Crystal & Space group & System & expt. & Theory & Remark & Result \\
\hline
CoPt2Ni & Pmmm & - & - & PBEsol & - & density of states within about 0.4 eV of the Fermi level 1.278 states/eV per atom; spin polarisation near the Fermi level -40.33 %; largest spin moment on one atom 1.885 μB \\
CoNi2Cu3 & P3m1 & - & - & PBEsol & - & volume 11 Å³ per atom \\
Mn2S2TeSe & Pm & superlattice with a 1 + 1 repeat & - & rev-vdW-DF2 & - & formation energy -0.5 eV per atom \\
Ti2PI & P-6m2 & - & - & PBE & - & density 5.572 g/cm³; mean distance to the nearest neighbour 2.605 Å; lattice constant a 3.510 Å; lattice constant c 7.085 Å; mean distance from I to its 6 nearest neighbours 2.891 Å \\
TaNbSi2C4 & P3m1 & superlattice with a 1 + 1 repeat & - & revTPSS & - & density of states within about 0.4 eV of the Fermi level 0.357 states/eV per atom \\
wurtzite AlN & P63mc & - & volume 10.43 Å³/atom (diffraction) & SevenNet-0+D3(BJ) (machine-learned potential) & - & volume 10 Å³ per atom \\
MnFeCoNi & Pmmn & 1 + 1 superlattice & - & PET-OMat-S (machine-learned potential) & - & formation energy 0.0 eV per atom \\
PtTe & - & sheet, 2L, θ = 180°, Te atop Te & - & rev-vdW-DF2 & - & density of states within about 0.2 eV of the Fermi level 0.477 states/eV per atom; binding energy of the two layers 0.391 J/m² \\
TiSiC2 & P63mc & - & - & PBEsol & doubtful & hole mass (harmonic mean over directions) 1.562 m_e \\
Rh2SiGe & Pmc21 & superlattice with a 1 + 1 repeat & - & SevenNet-0 (machine-learned potential) & - & formation energy -0.7 eV per atom \\
Sn6SiGe & P-4m2 & 1 + 1 superlattice & - & PBE & - & density of states within about 0.4 eV of the Fermi level 0.092 states/eV per atom \\
InS & - & sheet, 2L, parallel orientation, S eclipsing S & - & HSE06@PBE & - & theoretical smallest direct gap 2.379 eV \\
InAlO3 & - & sheet, 2L, θ = 180°, O atop Al & - & PBE+D3(BJ) & - & binding energy of the two layers 0.409 J/m² \\
Co2Pd2Si3Ge & Pm & - & - & PBE & - & lattice constant a 5.451 Å; lattice constant b 3.311 Å; lattice constant c 6.100 Å; density 7.355 g/cm³; mean distance to the nearest neighbour 2.349 Å; β of the conventional cell 90.11 ° \\
SnS2 & - & sheet & - & LDA & - & electron affinity 5.4 eV \\
InSe & - & sheet, two layers, parallel, Se over a hollow & - & PBE+D3 & - & ionization potential 5.6 eV \\
InGaSeTe & - & sheet, two layers, turned 180°, Se over In & - & PBE+D3(BJ) & - & theoretical smallest direct gap 0.209 eV \\
Cd2Hg2Zn2Se3S3 & Pc & 2 + 2 superlattice & - & PET-OMat-S (machine-learned potential) & - & bulk modulus 50 GPa \\
MoSSe & - & sheet, 2L, θ = 180°, S atop Se & - & HSE06 & doubtful & ionization potential 5.0 eV \\
WSeTe & - & sheet & - & r2SCAN & - & theoretical smallest direct gap 1.597 eV \\
rocksalt AgCl & Fm-3m & - & electron mass 0.43 m_e (polaron) & r2SCAN & - & mean electron effective mass 0.29 electron masses \\
hexagonal NiS & - & - & formation enthalpy -92.8 kJ/mol (NiAs type, 298 K) & PET-OMat-S (machine-learned potential) & - & formation energy -0.3 eV per atom \\
hexagonal La2O3 & P-3m1 & - & a = 3.938, c = 6.136 Å (P-3m1, 298 K), density 6.51 g/cm³ (theoretical full density) & PBEsol & - & lattice constant a 3.905 Å; lattice constant c 6.036 Å; density 6.789 g/cm³; mean distance to the nearest neighbour 2.418 Å; mean distance from La to its 7 nearest neighbours 2.508 Å \\
GeScSbSe4 & - & sheet, parallel-stacked bilayer, Se on top of Sc & - & PBE+D3(BJ) & - & binding energy of the two layers 0.367 J/m² \\